DFT results

1. CsI3 (space group R-3m): PBE volume per atom 52.0 Å^3/atom; vs experimental value: CsI3 (Pnma): volume = 47.45 Å³/atom (diffraction)
2. beta′-NbRu: r2SCAN heat of formation -0.23 eV atom⁻¹
3. K2Au3 (space group Immm): r2SCAN density 8.22 g/cm3, E_hull (compound itself excluded from the hull) -47 meV per atom, atomization energy per atom 2.76 eV atom⁻¹, total DOS at the Fermi energy 0.21 per eV per atom
4. Na3Al2As3 (space group Pmmn): r2SCAN magnetic moment 0.00 μ_B/atom
5. YbPdH3 (space group Pm-3m): r2SCAN density 9.32 g/cm3, atomization energy per atom 3.19 eV atom⁻¹, total DOS at the Fermi energy 0.26 per eV per atom
6. Cs2TeO3 (space group P-3): DD-r2SCANH with spin-orbit coupling calculated bandgap energy 6.40 eV
7. Ti4MoRuB4 (space group P4/m): r2SCAN phonon-limited resistivity along the most conductive direction at 300 K 7.35 μΩ·cm, electrical resistivity anisotropy ratio (max/min) 3.60, phonon-limited resistivity at 77 K from the Ziman formula (r2SCAN) 0.74 μΩ·cm, r2SCAN relative temperature coefficient of the electron-phonon resistivity, d(ln ρ)/dT, at 300 K 0.457 % per K, Drude relaxation time at 300 K (r2SCAN) 24.7 fs, r2SCAN plasma frequency 3.74 eV
8. Sr2SBr2 (space group P-3m1): HSE06 calculated bandgap energy 4.53 eV